First-principles data

Formula; Space group; Case; experimental value; Theory; Result
MgTiAuAg; No. 216; Cu incorporated on the Ag sublattice, substitution level 1/8; -; PBEsol; density of states within about 0.4 eV of the Fermi level 0.605 states/eV per atom
Li3Ag4Au4; No. 8; -; -; PET-OMAD-S (machine-learned potential); volume 15.9 Å³/atom
CoPtSe4; -; sheet; -; PBEsol; work function 5.44 eV
SrHSBr; No. 186; (11-20) face, t_film = 9.3 Å; -; rev-vdW-DF2; ionization energy 6.10 eV
GaAlB2N4; No. 156; Pb incorporated on the Ga sublattice (site 2 of 2), 12.5% Pb-doped; -; r2SCAN; "lattice constant a 2.872 Å; lattice constant c 19.15 Å; mean distance from the doped site to its 4 nearest neighbours 2.134 Å; change in volume per atom 1.988 %"
CaCd2TeO6; No. 146; -; -; PBEsol; "elastic constant C33 149.1 GPa; elastic constant C44 56.79 GPa; highest zone-centre vibration of the computed cell 688.0 cm⁻¹; Poisson's ratio (Hill average) 0.308; longitudinal speed of sound in a polycrystal 5.649 km/s; transverse speed of sound in a polycrystal 2.974 km/s"
SnInS2Br; P21/m; -; -; rev-vdW-DF2; theoretical smallest direct gap 1.348 eV
RuRh2Ga3; P-3m1; neutral Rh vacancy (site 3 of 3), 36-atom cell; -; HSE06; density of states within about 0.4 eV of the Fermi level 0.219 states/eV per atom
CeIrIn5; No. 123; Mn incorporated on the Ir sublattice, substitution level 1/4; -; PBEsol; substitution energy 1.52 eV
CoAlSi; No. 11; -; -; HISS; density of states within about 0.4 eV of the Fermi level 0.296 states/eV per atom
LaPdGa; No. 157; -; -; r2SCAN; density of states within about 0.4 eV of the Fermi level 0.586 states/eV per atom
V2AuS4; No. 44; (100) face, t_film = 4.7 Å; -; HSE06; theoretical band gap 0.00 eV
MgSn2HgTe4; No. 10; neutral Hg vacancy, calculated in a cell of 32 atoms; -; BLYP; density of states within about 0.4 eV of the Fermi level 0.265 states/eV per atom
Sr2Zn6Ga3; No. 189; (10-10) face, t_film = 13.3 Å; -; r2SCAN; density of states within about 0.2 eV of the Fermi level 0.397 states/eV per atom
Lu2ScAlO6; No. 146; Pb incorporated on the Sc sublattice, substitution level 1/4; -; PBEsol; substitution energy 7.65 eV
ZnO2; Pa-3; Mg substituting for Zn, 12.5% Mg; ZnO2 (Pa-3): band gap = 4.6 eV (nanostructure, optical absorption); DD-RSH-CAM; "theoretical widest gap near the Fermi level 6.852 eV; theoretical gap between filled and empty levels 6.852 eV"